Computed values

formula	space group	experiment	method	volume [Å³/atom]
cubic Ta4Co4AlGe3	P-43m	-	r²SCAN	15
tetragonal CoPt2	I41/amd	-	r²SCAN	14
trigonal HgSe	P-3m1	HgSe (F-43m): volume 27.98 Å³/atom (diffraction)	r²SCAN+D4	29
orthorhombic GdTiO3	-	-	r²SCAN	12
orthorhombic Zn2Pt2SnO8	Pnnm	-	HSEsol	11
tetragonal MgCu4As2	P42/mnm	-	r²SCAN	15
PrNi2	Fd-3m	volume 16.01 Å³/atom (diffraction)	r²SCAN	16
Sc3Zr5N8	R-3m	-	r²SCAN	12
YAl2(BO3)2(OH)3	P3	-	r²SCAN+rVV10	8
trigonal Tl3ScSi2Te6	P-31c	-	r²SCAN+rVV10	34
hexagonal LiMo2N3	P63/mmc	-	r²SCAN	10
monoclinic NbO(PO4)	Cc	NbO(PO4) (P4/n): volume 11.97 Å³/atom (diffraction)	r²SCAN	13